crystal & space group & system & theory & remark & result & lab value \\
\hline
AlNaPH & P63mc & - & DFT-r2SCAN & - & softest optical mode frequency at q = 0 (negative if unstable) 82.84 cm-1; average ε_∞ 5.235; direction-averaged n(0) 2.288; optical anisotropy Δn (n_e − n_o) -0.358 & - \\
ZnCu3 & P63/mmc & - & DFT-PBEsol & - & phonon-limited in-plane resistivity ρ_ab at 300 K 3.406 μΩ·cm; c-axis resistivity due to electron-phonon scattering at 300 K 2.484 μΩ·cm; λ_e-ph 0.188; electron mean free path at 300 K 26.97 nm & - \\
NiIr2Ba & R-3m & - & MACE-MPA-0 (machine-learned potential) & - & E_form -0.10 eV/atom & - \\
diindium pentatelluride & C2/m & - & DFT (LDA) & - & bulk modulus K 32 GPa & - \\
MgO2 & Pa-3 & -3% biaxial strain in the (001) plane & DFT-HSE06 & - & computed lowest direct bandgap 6.372 eV & MgO2 (Pa-3): optical gap = 4.41 eV (nanostructure, UV-Vis absorption) \\
Al2PAs & P3m1 & +3% uniaxial strain along [0001] & DFT-r2SCAN & - & energy relative to the unstrained structure 9.452 meV/atom; uniaxial stress (tension positive) 4.654 GPa & - \\
Bi3O4Cl & P4/mmm & - & DFT-r2SCAN & - & volume per atom 17.5 Å3/atom & Bi3O4Cl (C2/c): volume = 18.66 Å³/atom (293 K, diffraction) \\
ZnCaSrAs2 & Cmc21 & - & HISS & - & computed energy gap 1.67 eV & - \\
V3ZrC4 & Pmm2 & - & DFT-PBEsol & - & bulk modulus K 201 GPa & - \\
BaAg2P2 & I4/mmm & on the lattice of BaCu2P2 & DFT-PBEsol & - & N(E) within ~0.2 eV of E_F 0.462 states/eV per atom & - \\
β-cristobalite SiO2 & I-42d & +3% biaxial strain in the (110) plane & MACE-MPA-0 (machine-learned potential) & - & softest optical mode frequency at q = 0 (negative if unstable) 88.62 cm-1 & - \\
L12 GaFe3 & - & +2% biaxial strain in the (001) plane & vdW-DF2 & - & total magnetic moment per atom 1.74 μB/atom & - \\
CdKF2Br & P4/mmm & - & SCAN+rVV10 & - & volume per atom 21.5 Å3/atom & - \\
NiCuYP2 & I-4m2 & - & DFT-PBEsol & - & N(E) within ~0.2 eV of E_F 0.493 states/eV per atom; free-carrier plasma energy averaged over all directions 4.497 eV; basal-plane Drude plasma energy ħω_p 3.746 eV; c-axis Drude plasma frequency 5.708 eV; ρ × λ (directional average) 11.81 10⁻¹⁶ Ω m²; ρλ figure of merit for basal-plane transport 18.65 10⁻¹⁶ Ω m² & - \\
Ni4ZrTi2Sb4 & I-42m & +1.5% shear strain between [100] and [001] & DFT-r2SCAN & - & energy relative to the unstrained structure 0.875 meV/atom; shearing stress (τ) 0.989 GPa & - \\
Sr4As2ClBr & P2/m & +2% biaxial strain in the (100) plane, other dimensions held & DFT-r2SCAN & - & energy relative to the unstrained structure 6.487 meV/atom; average in-plane normal stress (+ tensile, − compressive) 1.546 GPa & - \\
Cu4PdY & R3m & - & r²SCAN+SOC & doubtful: the average over energy may be far from the value at the Fermi level itself, and can even change the other way & N(E) within ~0.2 eV of E_F 0.527 states/eV per atom & - \\
GaTi2Hf & Pmmm & - & DFT-HSE06 & - & N(E) within ~0.2 eV of E_F 0.932 states/eV per atom; average electron speed at the Fermi level 2.994 10⁵ m/s; G_H 44.95 GPa; polycrystalline Young's modulus (Hill) 119.5 GPa; Poisson's ratio (Voigt–Reuss–Hill average) 0.330; v_L (polycrystal) 4.676 km s⁻¹ & - \\
TaNb3AsBi3 & Pmm2 & - & HISS & - & computed energy gap 0.00 eV & - \\
NaGdSe2 & R-3m & - & DFT-r2SCAN & - & total magnetic moment per atom 1.75 μB/atom & - \\
GaZnCuTi & Pmmm & on the lattice of TiAuZnGa & DFT-PBEsol & - & electrical resistivity at 300 K 30.3 μΩ·cm & - \\
Ni5Fe & P4/mmm & - & BLYP+SOC & - & computed energy gap 0.00 eV & - \\
Ba2LaNbO6 & C2/m & +2% uniaxial strain along [100] & PET-MAD-S 1.6 (machine-learned potential) & without LO-TO splitting & highest phonon wavenumber at q = 0 (without LO–TO splitting) 741 cm-1 & - \\
Ag3LiY2Ba2 & I4mm & -1% uniaxial strain along [001] & DFT-PBEsol & - & softest optical mode frequency at q = 0 (negative if unstable) 45.57 cm-1 & - \\
H4NI & P4/nmm & - & BEEF-vdW & without LO-TO splitting & highest phonon wavenumber at q = 0 (without LO–TO splitting) 3201 cm-1 & - \\
TaAlPt3 & Cmcm & - & DFT-HSE06 & - & computed energy gap 0.00 eV & - \\
W5Ta2Ti & I4/mmm & - & DFT-r2SCAN & - & E_form -0.05 eV/atom & - \\
Pb2MgS2Se & I4/mmm & at 4 GPa & DFT-PBEsol & - & softest optical mode frequency at q = 0 (negative if unstable) 36.68 cm-1; average κ_L at 300 K 3.967 W/m·K; κ_ph(300 K) perpendicular to the c axis 4.676 W/m·K; mean phonon thermal conductivity κ_ph at 300 K, excluding phonon-isotope scattering 3.981 W/m·K & - \\
ZrW2C & P63/mmc & - & HSE12s+SOC & - & N(E) within ~0.2 eV of E_F 0.542 states/eV per atom & - \\
Ba3Se2Te & P-3m1 & - & DFT-r2SCAN & - & volume per atom 39.0 Å3/atom & - \\
SnInScSrO6 & R3 & - & r²SCAN+D3(BJ)-ATM & doubtful & reciprocal of the direction-averaged inverse hole effective mass 2.533 m_e & - \\
Li2ThSr2Te5 & C2/m & - & DFT-HSE06 & - & computed energy gap 1.38 eV & - \\